Calculated properties

r²SCAN+rVV10 predicts that IrSb$_2$O$_5$ in Cc, #9 has an average volume per atom of 12.4 Å³ per atom.

r²SCAN+rVV10 gives GaCdTeI₃ in Cm, monoclinic an average volume per atom of 37.4 Å³ per atom.

Experimentally, Pt3Mn (Pm-3m) has a volume of 14.83 Å³/atom (diffraction). r²SCAN gives L12 Pt$_3$Mn an average volume per atom of 14.9 Å³ per atom.

In the lab, In2Se3 (R3m) shows a volume of 27.25 Å³/atom (diffraction). r²SCANh gives In$_2$Se$_3$ in R3m, #160 an average volume per atom of 28.2 Å³ per atom.